Computed values

CoNbTe2 (Cmce) | r2SCAN+rVV10 | maximum atomic magnetic moment μ_max 1.18 μ_B | volume magnetization μ0M 0.00 T | magnitude of the spin polarisation of the Fermi-level density of states 0.0 % | energy of the lowest non-ferromagnetic order relative to the ferromagnetic state -12 meV per magnetic atom
Ba2Mn2OSe2F2 (I4/mmm) | DFT (r2SCAN) | maximum atomic magnetic moment μ_max 4.02 μ_B | volume magnetization μ0M 0.00 T | energy of the lowest non-ferromagnetic order relative to the ferromagnetic state -118 meV per magnetic atom
epsilon-FeO(OH) (Pmn21) | r2SCAN+U | maximum atomic magnetic moment μ_max 3.92 μ_B | volume magnetization μ0M 0.00 T | energy of the lowest non-ferromagnetic order relative to the ferromagnetic state -192 meV per magnetic atom; vs lab value: FeO(OH) (Pnma): ordered moment 3.8 μB (powder, for Fe, quoted from Bocquet and Kennedy); FeO(OH) (α, goethite, Pnma): saturation magnetisation 0.0025 T (298 K, approximate, weak ferromagnetism of antiferromagnet)
Co3ScB2 (P6/mmm, no. 191) | DFT (r2SCAN) | maximum atomic magnetic moment μ_max 0.54 μ_B | magnitude of the spin polarisation of the Fermi-level density of states 3 %
CrCsBr3 (C2/c, no. 15) | r2SCAN+rVV10 | maximum atomic magnetic moment μ_max 3.51 μ_B | volume magnetization μ0M 0.00 T | energy of the lowest non-ferromagnetic order relative to the ferromagnetic state -36 meV per magnetic atom
Ti2Sr2O5 (P42/mmc, no. 131) | DFT (r2SCAN) (remark: the magnetic order is undecided) | maximum atomic magnetic moment μ_max 0.15 μ_B | volume magnetization μ0M 0.03 T | magnitude of the spin polarisation of the Fermi-level density of states 37 % | energy of the lowest non-ferromagnetic order relative to the ferromagnetic state 2 meV per magnetic atom
MnBiS2Br (C2/m, no. 12) | r2SCAN+rVV10 | maximum atomic magnetic moment μ_max 4.35 μ_B | volume magnetization μ0M 0.00 T | energy of the lowest non-ferromagnetic order relative to the ferromagnetic state -30 meV per magnetic atom
Tc3Sb7 (Im-3m, no. 229) | DFT (r2SCAN) (remark: the magnetic order is undecided) | maximum atomic magnetic moment μ_max 0.18 μ_B | volume magnetization μ0M 0.03 T | magnitude of the spin polarisation of the Fermi-level density of states 44 % | energy of the lowest non-ferromagnetic order relative to the ferromagnetic state 3 meV per magnetic atom
Rh2YbLa2 (Cmmm, no. 65) | DFT (r2SCAN) (remark: the magnetic order is undecided) | maximum atomic magnetic moment μ_max 0.22 μ_B | volume magnetization μ0M 0.00 T | magnitude of the spin polarisation of the Fermi-level density of states 0.0 % | energy of the lowest non-ferromagnetic order relative to the ferromagnetic state -1 meV per magnetic atom
Mg2RhH2 (I4/mmm) | DFT (r2SCAN) (remark: the magnetic order is undecided) | maximum atomic magnetic moment μ_max 0.09 μ_B | volume magnetization μ0M 0.02 T | magnitude of the spin polarisation of the Fermi-level density of states 10 % | energy of the lowest non-ferromagnetic order relative to the ferromagnetic state 0.1 meV per magnetic atom
CuMn2Li4As3 (P63/mmc, no. 194) | DFT (r2SCAN) | maximum atomic magnetic moment μ_max 4.05 μ_B | volume magnetization μ0M 0.00 T | energy of the lowest non-ferromagnetic order relative to the ferromagnetic state -326 meV per magnetic atom
BeFeLaB (Pc, no. 7) | r2SCAN+rVV10 | maximum atomic magnetic moment μ_max 2.12 μ_B | volume magnetization μ0M 0.00 T | magnitude of the spin polarisation of the Fermi-level density of states 0.0 % | energy of the lowest non-ferromagnetic order relative to the ferromagnetic state -114 meV per magnetic atom
CoTeSeCl2 (Cm, no. 8) | r2SCAN+rVV10 | maximum atomic magnetic moment μ_max 1.13 μ_B | volume magnetization μ0M 0.05 T | energy of the lowest non-ferromagnetic order relative to the ferromagnetic state 67 meV per magnetic atom
RuFe2Tc3Ge2 (P-4m2, no. 115) | DFT (r2SCAN) | maximum atomic magnetic moment μ_max 2.86 μ_B | volume magnetization μ0M 0.61 T | magnitude of the spin polarisation of the Fermi-level density of states 52 % | energy of the lowest non-ferromagnetic order relative to the ferromagnetic state 23 meV per magnetic atom
CaBe2Ge2-type Ir2GdSi2 | DFT (r2SCAN) | maximum atomic magnetic moment μ_max 7.09 μ_B | volume magnetization μ0M 0.00 T | magnitude of the spin polarisation of the Fermi-level density of states 0.0 % | energy of the lowest non-ferromagnetic order relative to the ferromagnetic state -7 meV per magnetic atom
CrNi2O3 (Immm, no. 71) | r2SCAN+U | maximum atomic magnetic moment μ_max 3.08 μ_B | volume magnetization μ0M 0.00 T | energy of the lowest non-ferromagnetic order relative to the ferromagnetic state -120 meV per magnetic atom
PuMgO4 (Cmmm, no. 65) | DFT (r2SCAN) | maximum atomic magnetic moment μ_max 1.95 μ_B | volume magnetization μ0M 0.00 T | energy of the lowest non-ferromagnetic order relative to the ferromagnetic state -3 meV per magnetic atom
Zn2HoLa (Fm-3m, no. 225) | DFT (r2SCAN) (remark: 4f moments left out; the magnetic order is undecided) | maximum atomic magnetic moment μ_max 0.08 μ_B | volume magnetization μ0M 0.05 T | magnitude of the spin polarisation of the Fermi-level density of states 18 % | energy of the lowest non-ferromagnetic order relative to the ferromagnetic state 1 meV per magnetic atom
MnMgCl6 (R3, no. 146) | r2SCAN+rVV10 (remark: the magnetic order is undecided) | maximum atomic magnetic moment μ_max 2.90 μ_B | volume magnetization μ0M 0.19 T | energy of the lowest non-ferromagnetic order relative to the ferromagnetic state 0.0 meV per magnetic atom
AlMo2Sc2C2N (P63/mmc, no. 194) | DFT (r2SCAN) (remark: the magnetic order is undecided) | maximum atomic magnetic moment μ_max 0.13 μ_B | volume magnetization μ0M 0.00 T | magnitude of the spin polarisation of the Fermi-level density of states 0.0 % | energy of the lowest non-ferromagnetic order relative to the ferromagnetic state -2 meV per magnetic atom
TiFeO3 (P-1, no. 2) | r2SCAN+U | maximum atomic magnetic moment μ_max 3.42 μ_B | volume magnetization μ0M 0.00 T | energy of the lowest non-ferromagnetic order relative to the ferromagnetic state -2 meV per magnetic atom; vs lab value: TiFeO3 (ilmenite, R-3): ordered moment 4 μB (for Fe)
CuRuLa4I2 (R-3m, no. 166) | DFT (r2SCAN) | maximum atomic magnetic moment μ_max 0.19 μ_B | volume magnetization μ0M 0.07 T | magnitude of the spin polarisation of the Fermi-level density of states 3 % | energy of the lowest non-ferromagnetic order relative to the ferromagnetic state 11 meV per magnetic atom
Ti3Mo (Cmcm) | DFT (r2SCAN) (remark: the magnetic order is undecided) | maximum atomic magnetic moment μ_max 0.53 μ_B | volume magnetization μ0M 0.00 T | magnitude of the spin polarisation of the Fermi-level density of states 0.0 %
spinel Co3O4 | r2SCAN+U | maximum atomic magnetic moment μ_max 2.45 μ_B | volume magnetization μ0M 0.00 T | energy of the lowest non-ferromagnetic order relative to the ferromagnetic state -17 meV per magnetic atom; vs lab value: ordered moment 3.26 μB (spinel, for Co, 4.2 K, Co2+ on tetrahedral A sites)